{"formula": "C12H12S4", "sg": "P21/c", "case": "under an applied pressure of 4 GPa", "xc": "r2SCAN+D3(BJ)", "lattice constant a [Å]": 5.903, "lattice constant b [Å]": 12.96, "lattice constant c [Å]": 12.54, "density [g/cm³]": 1.973, "mean distance to the nearest neighbour [Å]": 1.235, "shortest distance from S to its first shell of neighbours [Å]": 1.728}
{"formula": "Na2Al2As3", "sg": "P21/c", "xc": "DFT-HSE06", "lattice constant a [Å]": 13.12, "lattice constant b [Å]": 6.723, "lattice constant c [Å]": 14.47, "density [g/cm³]": 3.379, "mean distance to the nearest neighbour [Å]": 2.607, "β of the conventional cell [°]": 90.36, "experimental value": "a = 13.114, b = 6.71, c = 14.448 Å (diffraction structure determination, on the paper's own axes)"}
{"formula": "Sn3Cu6AgNi2", "sg": "Imm2", "case": "under an applied pressure of 5 GPa", "xc": "DFT-r2SCAN", "lattice constant a [Å]": 3.855, "lattice constant b [Å]": 3.858, "lattice constant c [Å]": 22.10, "density [g/cm³]": 9.724, "mean distance to the nearest neighbour [Å]": 2.636, "shortest distance from Ag to its first shell of neighbours [Å]": 2.725}
{"formula": "Mn2C", "sg": "Pnnm", "case": "+1.6% uniaxial strain along [010]", "xc": "DFT-PBEsol", "lattice constant a [Å]": 4.329, "lattice constant b [Å]": 4.686, "lattice constant c [Å]": 2.779, "density [g/cm³]": 7.181, "mean distance to the nearest neighbour [Å]": 1.914, "shortest distance from C to its first shell of neighbours [Å]": 1.914}
{"formula": "Co4NbTa", "sg": "P63mc", "case": "ferromagnetically ordered", "xc": "DFT-PBEsol", "lattice constant a [Å]": 4.696, "lattice constant c [Å]": 7.654, "density [g/cm³]": 11.58, "mean distance to the nearest neighbour [Å]": 2.470}
{"formula": "AlRu2Ti", "sg": "P4/mmm", "xc": "DFT-r2SCAN", "lattice constant a [Å]": 3.035, "lattice constant c [Å]": 6.024, "density [g/cm³]": 8.287, "mean distance to the nearest neighbour [Å]": 2.616}
{"formula": "GaAgS2", "sg": "P3m1", "case": "-3% [11-20] uniaxial strain", "xc": "DFT-HSE06", "lattice constant a [Å]": 3.761, "lattice constant c [Å]": 6.810, "density [g/cm³]": 5.098, "mean distance to the nearest neighbour [Å]": 2.397, "shortest distance from Ag to its first shell of neighbours [Å]": 2.445, "longest distance from Ag to its first shell of neighbours [Å]": 2.759, "experimental value": "unstrained GaAgS2 (I-42d): density 4.702 g/cm³ (298 K)"}
{"formula": "Cu2InAlSe4", "sg": "Fmm2", "xc": "DFT-r2SCAN", "lattice constant a [Å]": 8.052, "lattice constant b [Å]": 8.053, "lattice constant c [Å]": 11.35, "density [g/cm³]": 5.278, "mean distance to the nearest neighbour [Å]": 2.438}
{"formula": "NbSr2N3", "sg": "C2/c", "case": "biaxially strained by +1% in the (001) plane", "xc": "DFT-HSE06", "lattice constant a [Å]": 6.073, "lattice constant b [Å]": 11.34, "lattice constant c [Å]": 12.47, "density [g/cm³]": 4.798, "mean distance to the nearest neighbour [Å]": 2.145, "shortest distance from Sr to its first shell of neighbours [Å]": 2.603, "experimental value": "NbSr2N3 (C2/c): a = 5.986, b = 11.227, c = 12.546 Å (cell quoted from ICSD 51028, on the paper's own axes)"}
{"formula": "Ga4In3BSb8", "sg": "P3m1", "case": "-1.2% [11-20] uniaxial strain", "xc": "DFT-r2SCAN", "lattice constant a [Å]": 4.362, "lattice constant c [Å]": 29.06, "density [g/cm³]": 5.624, "mean distance to the nearest neighbour [Å]": 2.632, "shortest distance from Sb to its first shell of neighbours [Å]": 2.320, "longest distance from Sb to its first shell of neighbours [Å]": 2.827}
{"formula": "VTi3B4", "sg": "Cm", "case": "+0.75% [100] uniaxial strain", "xc": "DFT-r2SCAN", "lattice constant a [Å]": 6.480, "lattice constant b [Å]": 6.035, "lattice constant c [Å]": 4.484, "density [g/cm³]": 4.830, "mean distance to the nearest neighbour [Å]": 2.061, "shortest distance from V to its first shell of neighbours [Å]": 2.313}
{"formula": "AlGaIn5As7", "sg": "R3m", "xc": "DFT-r2SCAN", "lattice constant a [Å]": 3.936, "lattice constant c [Å]": 67.97, "density [g/cm³]": 6.530, "mean distance to the nearest neighbour [Å]": 2.760}
{"formula": "Pd5VTe", "sg": "P4/mmm", "case": "+1.5% [001] uniaxial strain", "xc": "DFT-PBEsol", "lattice constant a [Å]": 3.858, "lattice constant c [Å]": 7.738, "density [g/cm³]": 10.24, "mean distance to the nearest neighbour [Å]": 2.727, "shortest distance from V to its first shell of neighbours [Å]": 2.724, "longest distance from V to its first shell of neighbours [Å]": 2.728}
{"formula": "C6N4", "sg": "P21/c", "xc": "r2SCAN+D3(BJ)", "lattice constant a [Å]": 6.848, "lattice constant b [Å]": 5.970, "lattice constant c [Å]": 9.377, "density [g/cm³]": 1.435, "mean distance to the nearest neighbour [Å]": 1.200, "β of the conventional cell [°]": 129.3, "experimental value": "b = 6.214 Å (295 K, diffraction, on the paper's own axes)"}
{"formula": "Al3Ga5Te3Se5", "sg": "P3m1", "case": "under an applied pressure of 0.5 GPa", "xc": "HSE06+D3", "lattice constant a [Å]": 3.861, "lattice constant c [Å]": 33.03, "density [g/cm³]": 4.700, "mean distance to the nearest neighbour [Å]": 2.494, "shortest distance from Te to its first shell of neighbours [Å]": 2.605, "longest distance from Te to its first shell of neighbours [Å]": 2.606}
{"formula": "InB6N4P3", "sg": "Imm2", "xc": "DFT-r2SCAN", "lattice constant a [Å]": 2.965, "lattice constant b [Å]": 2.965, "lattice constant c [Å]": 30.27, "density [g/cm³]": 4.101, "mean distance to the nearest neighbour [Å]": 1.783}
{"formula": "LiAs3O8", "sg": "C2/m", "case": "-1.5% biaxial strain in the (001) plane", "xc": "DFT-r2SCAN", "lattice constant a [Å]": 7.780, "lattice constant b [Å]": 5.206, "lattice constant c [Å]": 6.693, "density [g/cm³]": 4.413, "mean distance to the nearest neighbour [Å]": 1.715, "shortest distance from O to its first shell of neighbours [Å]": 1.621}
{"formula": "PbSnSe2", "sg": "Amm2", "xc": "r2SCAN+rVV10", "lattice constant a [Å]": 4.316, "lattice constant b [Å]": 4.267, "lattice constant c [Å]": 11.88, "density [g/cm³]": 7.344, "mean distance to the nearest neighbour [Å]": 2.761}
{"formula": "TaW3S5Se3", "sg": "Cm", "case": "+1% biaxial strain in the (100) plane", "xc": "r2SCAN+D3(BJ)", "lattice constant a [Å]": 25.65, "lattice constant b [Å]": 3.292, "lattice constant c [Å]": 5.702, "density [g/cm³]": 7.982, "mean distance to the nearest neighbour [Å]": 2.447, "shortest distance from S to its first shell of neighbours [Å]": 2.407}
{"formula": "Ti3HfSi2C6", "sg": "P3m1", "xc": "DFT-PBEsol", "lattice constant a [Å]": 3.276, "lattice constant c [Å]": 16.12, "density [g/cm³]": 4.991, "mean distance to the nearest neighbour [Å]": 1.969, "shortest distance from Si to its first shell of neighbours [Å]": 1.859, "longest distance from Si to its first shell of neighbours [Å]": 1.968}
{"formula": "B7NP6", "sg": "I-4m2", "xc": "DFT-r2SCAN", "lattice constant a [Å]": 3.130, "lattice constant c [Å]": 30.83, "density [g/cm³]": 3.029, "mean distance to the nearest neighbour [Å]": 1.904}
{"formula": "Ga4BPAs4", "sg": "Imm2", "xc": "DFT-r2SCAN", "lattice constant a [Å]": 3.822, "lattice constant b [Å]": 3.837, "lattice constant c [Å]": 27.68, "density [g/cm³]": 5.076, "mean distance to the nearest neighbour [Å]": 2.341}
{"formula": "InAuNi", "sg": "Imma", "xc": "DFT-r2SCAN", "lattice constant a [Å]": 5.541, "lattice constant b [Å]": 6.645, "lattice constant c [Å]": 5.981, "density [g/cm³]": 11.18, "mean distance to the nearest neighbour [Å]": 2.629, "shortest distance from Au to its first shell of neighbours [Å]": 2.629}
{"formula": "ZrSe2O6", "sg": "P-3m1", "case": "biaxially strained by +3% in the (0001) plane", "xc": "r2SCAN+D3(BJ)", "lattice constant a [Å]": 5.727, "lattice constant c [Å]": 5.050, "density [g/cm³]": 3.996, "mean distance to the nearest neighbour [Å]": 1.746, "shortest distance from O to its first shell of neighbours [Å]": 1.703, "longest distance from O to its first shell of neighbours [Å]": 1.703, "experimental value": "unstrained ZrSe2O6 (phase not stated): density 4.3 g/cm³"}
{"formula": "In3NAs2", "sg": "Imm2", "xc": "DFT-r2SCAN", "lattice constant a [Å]": 4.041, "lattice constant b [Å]": 12.26, "lattice constant c [Å]": 5.680, "density [g/cm³]": 5.998, "mean distance to the nearest neighbour [Å]": 2.338}
{"formula": "C2H5N7O4", "sg": "P21/c", "case": "under an applied pressure of 1 GPa", "xc": "r2SCAN+D3(BJ)", "lattice constant a [Å]": 7.706, "lattice constant b [Å]": 9.776, "lattice constant c [Å]": 8.380, "density [g/cm³]": 2.011, "mean distance to the nearest neighbour [Å]": 1.179, "shortest distance from N to its first shell of neighbours [Å]": 1.023}
{"formula": "PbSi5Ge6", "sg": "P3m1", "case": "under an applied pressure of 1.5 GPa", "xc": "DFT-r2SCAN", "lattice constant a [Å]": 3.949, "lattice constant c [Å]": 19.85, "density [g/cm³]": 4.853, "mean distance to the nearest neighbour [Å]": 2.414, "shortest distance from Ge to its first shell of neighbours [Å]": 2.376, "longest distance from Ge to its first shell of neighbours [Å]": 2.606}
{"formula": "SnLa4AsTe2", "sg": "P2/m", "xc": "DFT-r2SCAN", "lattice constant a [Å]": 7.890, "lattice constant b [Å]": 4.554, "lattice constant c [Å]": 7.962, "density [g/cm³]": 6.178, "mean distance to the nearest neighbour [Å]": 3.177, "β of the conventional cell [°]": 109.3}
{"formula": "Sn2Ge5Te7", "sg": "R-3m", "case": "-1% [0001] uniaxial strain", "xc": "DFT-r2SCAN", "lattice constant a [Å]": 4.312, "lattice constant c [Å]": 73.22, "density [g/cm³]": 6.311, "mean distance to the nearest neighbour [Å]": 3.019, "shortest distance from Ge to its first shell of neighbours [Å]": 2.996, "longest distance from Ge to its first shell of neighbours [Å]": 3.004}
{"formula": "BF2", "sg": "P21/c", "xc": "HSE06+D3", "lattice constant a [Å]": 4.769, "lattice constant b [Å]": 6.545, "lattice constant c [Å]": 6.355, "density [g/cm³]": 1.979, "mean distance to the nearest neighbour [Å]": 1.322, "β of the conventional cell [°]": 124.3, "experimental value": "a = 4.826 Å (single crystal, single-crystal X-ray diffraction, on the paper's own axes), density 1.92 g/cm³ (monoclinic, calculated from crystal structure)"}
{"formula": "UKCsBr6", "sg": "F-43m", "xc": "DFT-PBEsol", "lattice constant a [Å]": 10.88, "density [g/cm³]": 4.585, "mean distance to the nearest neighbour [Å]": 2.990, "shortest distance from K to its first shell of neighbours [Å]": 3.847, "longest distance from K to its first shell of neighbours [Å]": 3.847}
{"formula": "AuPtCu7", "sg": "Imm2", "case": "biaxially strained by +0.8% in the (100) plane", "xc": "DFT-r2SCAN", "lattice constant a [Å]": 2.700, "lattice constant b [Å]": 7.965, "lattice constant c [Å]": 10.72, "density [g/cm³]": 12.05, "mean distance to the nearest neighbour [Å]": 2.544, "shortest distance from Au to its first shell of neighbours [Å]": 2.652}